First-principles data

Hf2 I1 Mg1 N3(1 1 0) slab (P4/mmm, No. 123), 4.5 Å film by LDA => computed band gap 0.90 eV
Al1 Ga1 N2 (P3m1, No. 156), neutral Vac_Al (site 2 of 2), 32-atom cell, from the pure elements by SevenNet-l3i5 (machine-learned potential) => defect formation energy 9.04 eV
C1 Si1 Zr2 (Pmc2_1, No. 26), neutral Si_i, 32-atom cell, from the pure elements by PW91 (remark: doubtful: it includes the strain energy of another functional's geometry) => defect formation energy 2.79 eV
Co1 Ru1 (P-3m1, No. 164) by PBE => density of states within about 0.2 eV of the Fermi level 1.078 states/eV per atom, mean Fermi velocity 3.607 10⁵ m/s, spin polarisation near the Fermi level -12.20 %, largest spin moment on one atom 1.513 μB
nickel monosilicide (Pmmn, No. 59) by PBEsol => lattice constant a 2.948 Å, lattice constant b 3.277 Å, lattice constant c 4.676 Å [observed: a = 3.027 Å (powder XRD, on the paper's own axes)]
Mg3 O4 Zn1 (C2/m, No. 12), neutral Vac_Zn, 32-atom cell, from the pure elements by PET-OMat-S+D3(BJ) (machine-learned potential) => defect formation energy 5.33 eV
S1 Se1 W1 (R3m, No. 160), 2D form, 4 layers by LDA (remark: doubtful) => electron affinity 5.75 eV
CdO (F-43m), (110) surface, 7.1 Å film by PBE => computed band gap 0.60 eV [observed: bulk CdO (phase not stated): band gap = 0.84 eV (indirect)]
Cd1 S4 Te1 Zn4 (Cm, No. 8), Ga_Zn (site 2 of 4), 1 in 12 by PBE => lattice constant a 7.008 Å, lattice constant b 4.046 Å, lattice constant c 16.71 Å, mean distance from the doped site to its 4 nearest neighbours 2.612 Å, change in volume per atom 1.429 %
Mg1 O2 Zn1(11-20) slab (P-6m2, No. 187), 3.5 Å film by LDA => electron affinity 3.66 eV
C11b tungsten disilicide, Mo_W, under -1.2% of biaxial strain in the (001) plane, 1 in 9 by rev-vdW-DF2 (remark: doubtful: it includes the strain energy of another functional's geometry) => substitution energy -0.58 eV
Bi7 Pt4 Sb1 (R3, No. 146), neutral Sb_Pt (next to 6 Bi), 24-atom cell by PBEsol => mean outward shift of the defect site's first shell of neighbours 0.198 Å, largest shift of a host atom 0.199 Å